Computed values

r²SCAN gives FeCo6 (R-3) an incompressibility of 209 GPa.
r2SCAN, harmonic predicts that B20 MnSi has a lowest zone-center optical phonon frequency from r2SCAN (imaginary modes shown as negative) of 194 cm^-1, a r2SCAN maximum zone-center phonon frequency without the nonanalytic correction of 447 cm^-1, an ω_min at cell-doubling q-points (r2SCAN, negative if imaginary) of 135 cm^-1, a r2SCAN most negative phonon frequency (0 if no imaginary modes) of 0 cm^-1, a maximum phonon energy ħω_max (r²SCAN) of 447 cm^-1 and a r²SCAN mean phonon frequency of 272 cm^-1. Measurements on it find a highest zone-centre phonon of 452 cm⁻¹ (single crystal, 17 K, Raman scattering).
the study of a defect (r2SCAN+rVV10, against HSE06's band edges) predicts that a hydrogen interstitial defect (H_i) in Al2Sr3N4 (Pnna) has an E_form (mid-gap Fermi level, growth conditions favoring the defect) of 0.55 eV.
r²SCAN gives a neutral molybdenum-site vacancy (V_Mo) in Mo2Ba3O9 (R-3c) (Mo-rich) an E_form of 11.8 eV.
an estimate of Ce³⁺'s light (r2SCAN+U ΔSCF and a learned potential's force constants, scaled to measurement) predicts that Ca2SiSe4 (Pnma) has a predicted energy of the 5d–4f luminescence of Ce³⁺ of 2.22 eV.
r²SCAN gives cubic Ni4N a density of 8.16 g/cc, an energy relative to competing phases of 90 meV per atom and a total density of states (TDOS) at EF of 0.89 per eV per atom.
r2SCAN+rVV10 predicts that the (213) surface of CrCd4In7Sn4As16 (I-4) has a γ_surf of 0.8 J/m².
r2SCAN's bands with HSE06's correction to the gap (with spin-orbit coupling) predicts that ScInTe3 (Cmc21) (temperature: 300, doping: 20) has a calculated band gap with SOC (negative for band overlap) of 0.90 eV.